MoS2 (P-6m2), -1.5% biaxial strain in the (0001) plane
functional: r²SCAN+D3(BJ)
average volume per atom: 17.9 Å^3/atom
lab value: unstrained MoS2 (R3m): volume 17.61 Å³/atom (diffraction)

trigonal CsKZn₂P₂ (#164)
functional: PET-OMat-S (machine-learned potential)
average volume per atom: 27.1 Å^3/atom

trigonal Hf₂Zr₃N₄ (#164), biaxial ε∥ = +1.5%, (0001) plane
functional: DFT (r2SCAN)
average volume per atom: 13.4 Å^3/atom

In4Al3Sb7 (R3m)
functional: hybrid DFT (HSE06)
average volume per atom: 32.5 Å^3/atom

cubic Nb₆GaCo (#200)
functional: DFT (r2SCAN)
average volume per atom: 16.7 Å^3/atom

C8H18N2O4 (C2/m), at 6 GPa
functional: r²SCAN+D3(BJ)
average volume per atom: 6.5 Å^3/atom
lab value: C8H18N2O4 (C2/m) at ambient pressure: volume 8.38 Å³/atom (298 K, diffraction)

monoclinic CaNb₂O₆ (#12)
functional: DFT (PBEsol)
average volume per atom: 13.6 Å^3/atom
lab value: CaNb2O6 (Pbcn): volume 12.41 Å³/atom (diffraction)

tetragonal CrZn₃ (#139), AFM, alternating (110) planes
functional: DFT (r2SCAN)
average volume per atom: 14.3 Å^3/atom

tetragonal Hf₂SnGeO₈ (#119)
functional: PET-OMAD-S+D3(BJ) (machine-learned potential)
average volume per atom: 12.1 Å^3/atom

PbZrO3 (Amm2), -0.75% uniaxial strain along [001]
functional: DFT (r2SCAN)
average volume per atom: 14.6 Å^3/atom
lab value: unstrained PbZrO3 (Amm2): volume 14.36 Å³/atom (diffraction)

orthorhombic Re₂Ag (#69)
functional: DFT (PBEsol)
average volume per atom: 15.5 Å^3/atom

triclinic LiYI₄ (#2)
functional: rev-vdW-DF2
average volume per atom: 36.6 Å^3/atom